First-principles data

Crystal  Space group  Functional  Calculated E$_{gap}$ [eV]  expt.
AlBaGeH  P$\bar{3}$m1, No. 164  r2SCAN+rVV10  0.18  -
NaInC$_{2}$O$_{6}$  P2$_{1}$/c, No. 14  DFT (r2SCAN)  4.20  -
ThCs$_{2}$Cl$_{6}$  P$\bar{3}$m1, No. 164  hybrid DFT (HSE06)  6.34  -
AuAg$_{3}$I$_{4}$  P$\bar{4}$3m, No. 215  hybrid DFT (HSE06)  1.97  -
PbNa$_{2}$Cl$_{6}$  P312, No. 149  r2SCAN+rVV10  1.72  -
SrCaAl2Ge2  P-6m2  DFT-PBEsol  0.00  -
Ga$_{2}$OSe$_{2}$  Cm, No. 8  hybrid DFT (HSE06)  3.01  -
beta-GaS  -  GW (G0W0 from r2SCAN)  2.75  band gap 2.62 eV (beta, hexagonal layered, single crystal, 10 K, optical transmission)
TlCs$_{2}$AsO$_{3}$  R3m, No. 160  DFT (r2SCAN)  1.97  -
cubic elpasolite LuNaRb$_{2}$F$_{6}$  -  DFT (r2SCAN)  6.46  -
PbPtCs  P2$_{1}$/m, No. 11  DFT-PBEsol  0.00  -
SnKF$_{3}$  Pmmn, No. 59  hybrid DFT (HSE06)  4.40  -
TaSn$_{3}$S$_{8}$  P$\bar{3}$m1, No. 164  DFT-PBEsol  0.00  -
Sn$_{3}$TlRb$_{2}$F$_{9}$  Amm2, No. 38  hybrid DFT (HSE06)  4.45  -
ordered Ta$_{0.5}$Nb$_{0.5}$NCl  Pmmn, No. 59  r2SCAN+rVV10  0.00  -
TaLaON$_{2}$  Imma, No. 74  hybrid DFT (HSE06)  1.36  TaLaON2 (phase not stated): optical gap 2.0 eV (powder, diffuse reflectance onset)